Simulation summary

GGA-PBE predicts that Al2 As4 In3 Sb1 (space group Cm) (remark: doubtful: it includes the strain energy of another functional's geometry) has an E_form of -0.3 eV per atom. rev-vdW-DF2 gives CoI2 (space group P-3m1) (at 1 GPa) a lattice constant a of 3.832 Å, a cell parameter along the c axis of 6.075 Å, a ρ_calc of 6.722 g/cm3, an average nearest-neighbor distance of 2.641 Å, a distance from cobalt to the closest atom in its first coordination shell of 2.641 Å and a maximum first-shell bond length around cobalt of 2.641 Å. Experiment gives CoI2 (P-3m1) at ambient pressure a = 3.96 Å. Experiment gives CoI2 (α, P-3m1) at ambient pressure a density of 5.68 g/cm³. GGA-PBEsol gives Ba1 Nb2 O6 Pb1 (space group P4mm) a density of electronic states g(E) within roughly 0.2 eV on either side of the Fermi level of 0.291 states/eV per atom. PET-OMat-S (machine-learned potential) predicts that BaAl2HfO6 (space group P4/mmm) has an elastic stiffness coefficient c44 of 131.6 GPa, a VRH Poisson's ratio of 0.246, a polycrystalline longitudinal elastic wave velocity vl of 6.862 km/s, an aggregate shear-wave velocity VS of 3.982 km/s and an elastic Debye temperature θD of 596.8 K. BLYP predicts that IrCu3 (space group Pmm2) has a V/N of 14 A^3/atom. GFN1-xTB (tight binding) gives WMoSe4 (space group P-6m2) (+2.4% biaxial strain in the (0001) plane, other dimensions held) (remark: without LO-TO splitting) a highest Γ-point phonon frequency of 294 cm-1. GGA-PBEsol gives delafossite silver aluminium oxide (space group R-3m) a theoretical energy band gap of 1.4 eV. When it is measured, the band gap is 3.2 eV (3-layer polytype, powder, diffuse reflectance). MACE-MPA-0 (machine-learned potential) gives Ge5 Si9 (space group R3m) an E_form of 0.0 eV per atom. GGA-PBEsol gives Cs1 O2 Sb1 (space group C2/c) a V/N of 23 A^3/atom. r2SCAN+rVV10 gives Cd1 S2 Sn1 (space group P4mm) (external pressure of 2 GPa) a V/N of 23 A^3/atom. GGA-PBEsol gives elemental gallium (Ga) (space group Cmce) (remark: doubtful) a lattice constant b of 7.590 Å. In the lab, Ga (Cmce) shows a = 4.521, b = 7.662, c = 4.527 Å (293 K, on the paper's own axes). PET-OMAD-S (machine-learned potential) predicts that Ca2 Cl2 O2 Zn1 (space group I4/mmm) (external pressure of 10 GPa) has a V/N of 14 A^3/atom. GGA-PBE predicts that Na1 Pt2 (space group Fd-3m) (at the lattice parameters of NaAg2) (remark: doubtful) has a density of electronic states g(E) within roughly 0.2 eV on either side of the Fermi level of 0.528 states/eV per atom. GGA-PBE predicts that C1 Ge3 Si3 Sn1 (space group Cm) (uniaxially strained by -1% along [100]) has a theoretical direct gap Eg,dir of 0.336 eV. GLLB-SC gives Ge1 Hf1 O8 Sn2 (space group Imm2) a theoretical direct gap Eg,dir of 3.513 eV. GGA-PBEsol predicts that As4 Mg2 Si1 Sn1 (space group C2) has a reciprocal of the direction-averaged inverse hole effective mass of 0.172 m_e.